crystal  symmetry  case  theory  remark  calculated E_gap [eV]  experiment
BN  F-43m  -1% biaxial strain in the (001) plane  non-SCC DFTB (tight binding)  -  8.98  unstrained BN (zincblende, F-43m): band gap = 6.4 eV (300 K, indirect)
PdCdF6  R-3  -  mBJ  -  3.62  -
TiSiC2  P-4m2  -1.6% biaxial strain in the (110) plane  HSEsol  doubtful: the step to a band edge, which was taken from another method's bands, may not hold here  1.55  -
PbBrCl  No. 129  -  PBE0@PBE  -  4.13  -
AuCs  No. 221  (110) plane strained biaxially by +0.8%  mBJ  -  1.06  unstrained AuCs (CsCl type, Pm-3m): optical gap = 2.6 eV (298 K)
β-PtAl  -  -  DFT-PBEsol  -  0.00  PtAl (P213): band gap = 0 eV (a metal, no gap)
hcp Ag  -  ε_[11̄00] = +3%, uniaxial  DFT-PBE  -  0.00  unstrained Ag (Fm-3m): band gap = 0 eV (a metal, no gap)
HfSiC2  P3m1  +3% uniaxial strain along [1-100], other dimensions held  DFT (LDA)  -  1.34  -